AgCrSe2 in R3m by r2SCAN+rVV10 -> volume 21 Å³/atom [measured: volume 20.66 Å³/atom (4 K, diffraction)]
Li5SbO5 in C2/m, (010) facet by DFT (r2SCAN) -> specific surface energy 0.8 J m-2